[HSE06] Na₅InO₄ (Pmmn): theoretical bandgap energy = 3.31 eV
[HSE06] SrHgGeSe₄ (Ama2): theoretical bandgap energy = 1.98 eV [experiment: optical gap 2.42 eV (at an unstated temperature)]
[r²SCAN] YCo4P3 (P4/mmm): theoretical bandgap energy = 0.00 eV
[r²SCAN] LaCdSb₂ (P4/nmm): theoretical bandgap energy = 0.00 eV
[r²SCAN] SrZn₃O₄ (P6₃mc): theoretical bandgap energy = 1.73 eV
[HSE06] TlPbCl3 (Cmcm): theoretical bandgap energy = 3.61 eV
[HSE06] LuOBr (P4/nmm): theoretical bandgap energy = 5.49 eV
[r2SCAN+rVV10] CsInSiS₄ (C2): theoretical bandgap energy = 3.44 eV
[r²SCAN] Na₂ZnSiO₄ (Pc): theoretical bandgap energy = 3.88 eV
[PBEsol] Hf₄CN₂S₂ (P3̄m1): theoretical bandgap energy = 0.00 eV
[r²SCAN] HfF₄ (C2/c): theoretical bandgap energy = 6.15 eV
[HSE06] CeThN₂Te (Cmmm): theoretical bandgap energy = 1.62 eV
[r2SCAN+rVV10] YRu2Si2 (I4/mmm): theoretical bandgap energy = 0.00 eV
[GW (G0W0 from r2SCAN)] Mg₃ZnO₄ (I4/mmm), start: r²SCAN: theoretical bandgap energy = 5.34 eV
[rev-vdW-DF2] CsNaTe (P4/nmm): theoretical bandgap energy = 1.96 eV
[DD-r2SCANH with spin-orbit coupling] CaZn(SCN)₄ (P1̄): theoretical bandgap energy = 6.30 eV
[HSE06] CeY₂O₄Cl₂ (I4/mmm): theoretical bandgap energy = 3.84 eV
[evGW0] Zn₂PI (P4̄m2): theoretical bandgap energy = 2.30 eV
[HSE06+D3] WO₂Br₂ (Cc): theoretical bandgap energy = 2.32 eV
[HSE06] VWO₅(OH) (P1): theoretical bandgap energy = 3.39 eV
[rev-vdW-DF2] NaSnP (P6₃mc): theoretical bandgap energy = 0.52 eV [experiment: band gap 0.95 eV (powder, diffuse reflectance)]
[HSE06] KSnAs (P6₃mc): theoretical bandgap energy = 1.17 eV [experiment: optical gap 0.65 eV (from a Tauc plot for an indirect gap, at an unstated temperature, by diffuse reflectance)]
[HSE06] MgCdSn₂O₆ (Amm2): theoretical bandgap energy = 3.01 eV
[PBE0] KTaSiO₅ (Cm): theoretical bandgap energy = 5.43 eV
[HSE06] beta-V2O5 (P21/m): theoretical bandgap energy = 2.92 eV [experiment: V2O5 (orthorhombic alpha-V2O5, Pmmn): optical gap 2.47 eV (powder, UV-Vis absorption)]
[r²SCAN] LaN₂ (I4/mmm): theoretical bandgap energy = 0.00 eV
[HSE06] CaAuAs (F4̄3m): theoretical bandgap energy = 0.00 eV
[HSE06] Cs2MgHgBr6 (Fm-3m): theoretical bandgap energy = 1.79 eV
[r2SCAN+rVV10] ZrNbAs (I4/mmm): theoretical bandgap energy = 0.00 eV
[HSE06] molybdomenite (PbSeO₃): theoretical bandgap energy = 4.06 eV [experiment: band gap 3.17 eV]
[HSE06] NaTlSe₂ (R3̄m): theoretical bandgap energy = 0.75 eV
[HSE06] BiRhS (P2₁3): theoretical bandgap energy = 0.94 eV